Computed values

B2 RuTi by r²SCAN (remark: doubtful: it includes the strain energy of another functional's geometry) → formation energy per atom -0.8 eV per atom; vs lab value: formation enthalpy -154 kJ/mol (calorimetry)
AuIn2Cl3 in P-3m1, no. 164 by PBEsol → softest optical mode frequency at q = 0 (negative if unstable) -54.52 1/cm